| compound | space group | measured | method | result |
|---|---|---|---|---|
| monoclinic Bi4(P2S6)3 | P2_1/c | - | r²SCAN shifted to the HSE06 gap with spin–orbit coupling | 589 nm index of refraction with vibration direction nearly normal to (001) 3.06; index of refraction for b-polarized light (589 nm) 3.30; n(589 nm) at 3° from the a axis 3.37 |
| CeNi(BO3)2 | R-3 | - | r²SCAN+U shifted to the HSE06 gap | n(E ⊥ c) at 589 nm 2.15; index of refraction along c at a wavelength of 589 nm 2.07 |
| trigonal Hg3MnO2F6 | P-3m1 | - | r²SCAN+U+rVV10 shifted to the HSE06 gap | n(E ⊥ c) at 589 nm 1.95; index of refraction along c at a wavelength of 589 nm 1.78 |
| orthorhombic Cs2PdCrS4 | Fddd | - | r²SCAN+rVV10 shifted to the HSE06 gap | n (E ∥ a, λ = 589 nm) 3.94; index of refraction for b-polarized light (589 nm) 2.35; index of refraction along c at a wavelength of 589 nm 2.77 |
| triclinic C13H22B2N2Zn | P-1 | - | r²SCAN+rVV10 shifted to the HSE06 gap | n(589 nm) at 31° from the a axis 1.67; 589 nm index of refraction with vibration direction nearly normal to (001) 1.79; n (λ = 589 nm, E at 36° to b) 1.85 |
| CaAgRuF6 | P42nm | - | r²SCAN shifted to the HSE06 gap | n(E ⊥ c) at 589 nm 1.61; index of refraction along c at a wavelength of 589 nm 1.63 |
| Ni3(P2O7)2 | P1 | - | r²SCAN+U shifted to the HSE06 gap | n (λ = 589 nm, E at 40° to b) 1.00; n at 589 nm along the indicatrix axis 53° from the crystallographic c axis 1.65; n at 589 nm along the indicatrix axis 39° from the crystallographic c axis 2.13 |
| NdTm3S6 | P21/m | - | r²SCAN shifted to the HSE06 gap | n(589 nm) at 9° from the a axis 2.64; index of refraction for b-polarized light (589 nm) 2.67; 589 nm index of refraction with vibration direction nearly normal to (001) 2.68 |
| anti-K2NiF4-type Sr4P2O | - | - | r²SCAN+rVV10 shifted to the HSE06 gap | n(E ⊥ c) at 589 nm 3.01; index of refraction along c at a wavelength of 589 nm 2.71 |
| Rb2Mo(IO3)6 | R-3 | - | r²SCAN shifted to the HSE06 gap | n(E ⊥ c) at 589 nm 2.13; index of refraction along c at a wavelength of 589 nm 2.10 |
| rhombohedral BaSi(PO4)2 | R-3m | - | r²SCAN shifted to the HSE06 gap | n(E ⊥ c) at 589 nm 1.64; index of refraction along c at a wavelength of 589 nm 1.62 |
| Na3Al(BO3)2 | P-3m1 | - | r²SCAN shifted to the HSE06 gap | n(E ⊥ c) at 589 nm 1.58; index of refraction along c at a wavelength of 589 nm 1.55 |
| tetragonal CsCaBi | P4/nmm | - | r²SCAN shifted to the HSE06 gap with spin–orbit coupling | n(E ⊥ c) at 589 nm 3.44; index of refraction along c at a wavelength of 589 nm 3.41 |
| monoclinic InGeO3 | C2/c | - | r²SCAN shifted to the HSE06 gap | n(589 nm) at 9° from the a axis 2.14; index of refraction for b-polarized light (589 nm) 2.14; 589 nm index of refraction with vibration direction nearly normal to (001) 2.18 |
| alpha-zinc phosphide | - | refractive index = 3.3 (near-infrared optical measurement) | r²SCAN shifted to the HSE06 gap | n(E ⊥ c) at 589 nm 3.83; index of refraction along c at a wavelength of 589 nm 3.85 |
| tetragonal BaPbBr2F2 | P4mm | - | r²SCAN shifted to the HSE06 gap with spin–orbit coupling | n(E ⊥ c) at 589 nm 2.11; index of refraction along c at a wavelength of 589 nm 2.02 |